Simulation summary

1. Ga3BN3As (P3m1, No. 156): DFT-PBEsol N(E) within ~0.2 eV of E_F 0.125 states/eV per atom
2. Sn2Ni3Cu3 (Fmmm, No. 69): WC N(E) within ~0.2 eV of E_F 0.572 states/eV per atom
3. Mn2Ca2Ge2C (C2/m, No. 12): DFT-HSE06 N(E) within ~0.2 eV of E_F 0.325 states/eV per atom, spin polarization around the Fermi energy 23.28 %, largest single-site spin moment (m_max) 3.598 Bohr magnetons
4. C5Sn3 (R3m, No. 160): DFT-r2SCAN N(E) within ~0.2 eV of E_F 0.133 states/eV per atom
5. β-erbium dihydride (Fm-3m, No. 225), ε_biax = +2% in the (110) plane, all other strains zero: PBEsol+SOC N(E) within ~0.2 eV of E_F 1.954 states/eV per atom, largest single-site spin moment (m_max) 2.370 Bohr magnetons, maximum absolute m_orb over all atomic sites 3.399 Bohr magnetons [measured: unstrained ErH2 (Fm-3m): ordered moment 2.75 μB (powder, for Er, 166Er Mössbauer hyperfine field)]
6. Mo3NbHf2 (R-3m, No. 166): DFT-PBEsol N(E) within ~0.2 eV of E_F 0.579 states/eV per atom, G_VRH 70.01 GPa, VRH Young's modulus 187.7 GPa, elastic stiffness coefficient c11 299.2 GPa, elastic stiffness coefficient c12 154.4 GPa, elastic stiffness coefficient c13 140.7 GPa
7. ZrSi2-type hafnium disilicide, under 16 GPa pressure: AM05 N(E) within ~0.2 eV of E_F 0.188 states/eV per atom
8. ZnSe (zinc monoselenide) (Fm-3m, No. 225): HSE03 N(E) within ~0.2 eV of E_F 0.187 states/eV per atom, avg. Fermi velocity v_F 4.146 10⁵ m/s